First-principles data

Q: What does PBE0@PBE give for a sheet of ordered Sb2Se0.5Te2.5 (under an in-plane biaxial strain of +0.5%)?
A: The calculated band gap Eg is 1.44 eV.

Q: What does GW (G0W0@PBE) give for ZrGeO4 (I-4m2)?
A: The calculated band gap Eg is 4.88 eV.

Task: estimate the GGA-PBEsol result for ordered Sn1.5Si3.5C (P3m1) (at 8 GPa).
Answer: calculated band gap Eg 0.00 eV

Task: estimate the GW (G0W0@PBE) result for BAlN2 (P-4m2).
Answer: calculated band gap Eg 4.51 eV

Measurements on unstrained TiO2 (rutile, P42/mnm) find a band gap of 3.02 eV (direct).
Q: What does GGA-PBEsol give for rutile TiO2 (P42/mnm) (uniaxial [001] strain of +2.4%, laterally clamped)?
A: The calculated band gap Eg is 1.66 eV.

Q: What does MS2 give for cubic BiRb3 (Fm-3m)?
A: The calculated band gap Eg is 0.45 eV.

Task: estimate the LDA result for Pd5Co2Fe3 (C2/m).
Answer: calculated band gap Eg 0.00 eV

Task: estimate the HSE06@PBE result for SnGe3O8 (Immm) (+1.6% uniaxial strain along [010], other dimensions held).
Answer: calculated band gap Eg 2.81 eV

Task: estimate the B3LYP result for half-Heusler BiCoZr (+0.75% [110] uniaxial strain).
Answer: calculated band gap Eg 1.87 eV

Experiment gives GaF3 (R-3c) a band gap of 9.6 eV (rhombohedral).
Q: What does GLLB-SC give for alpha-GaF3?
A: The calculated band gap Eg is 8.41 eV.

Q: What does PBE0@PBE give for InAl2Sb3 (I-4m2)?
A: The calculated band gap Eg is 2.06 eV.

Task: estimate the r²SCAN+rVV10 result for dolomite CaMgC2O6 (R-3) (-3.6% biaxial strain in the (0001) plane).
Answer: calculated band gap Eg 5.69 eV

Task: estimate the GGA-PBEsol result for MoVN2 (P4/mmm) (on the lattice of NbVN2).
Answer: calculated band gap Eg 0.00 eV

Q: What does GGA-PBE give for TaV4RuO12 (Cmmm)?
A: The calculated band gap Eg is 0.00 eV.

Task: estimate the HSE06@PBE result for RhLiRb2F6 (P-3m1).
Answer: calculated band gap Eg 4.58 eV

Q: What does HSE06@PBE give for CHfSiO6 (P1) (under biaxial strain of +3% in the (100) plane, other dimensions fixed)?
A: The calculated band gap Eg is 6.59 eV.

Task: estimate the HSE06 result for TaNb4C2N3 (P-6m2).
Answer: calculated band gap Eg 0.00 eV

Task: estimate the GGA-PBEsol result for TaZrCN (P4/mmm) (+1.6% [001] uniaxial strain).
Answer: calculated band gap Eg 0.00 eV

Task: estimate the r²SCAN result for a sheet of HfSeTe (+0.75% biaxial strain in its plane).
Answer: calculated band gap Eg 0.41 eV

In the lab, GaV3 (Pm-3n) shows a band gap of 0 eV (a metal, no gap).
Q: What does GGA-PBE give for A15 GaV3 (Pm-3n) (non-spin-polarized)?
A: The calculated band gap Eg is 0.00 eV.

When unstrained RbCl (Fm-3m) is measured, the band gap is 8.3 eV.
Q: What does HSE06@PBE give for CsCl-type RbCl (-1.2% (110) biaxial strain)?
A: The calculated band gap Eg is 6.48 eV.

Q: What does HSE06@PBE give for LuYO3 (R-3c)?
A: The calculated band gap Eg is 5.32 eV.

As measured, unstrained TaNO (C2/m) has a band gap of 2.03 eV (powder, optical).
Q: What does HSE06@PBE give for TaNO (C2/m) (+2.25% uniaxial strain along [010])?
A: The calculated band gap Eg is 3.30 eV.

Q: What does GGA-PBE give for Mo3W5N8 (Cm)?
A: The calculated band gap Eg is 0.00 eV.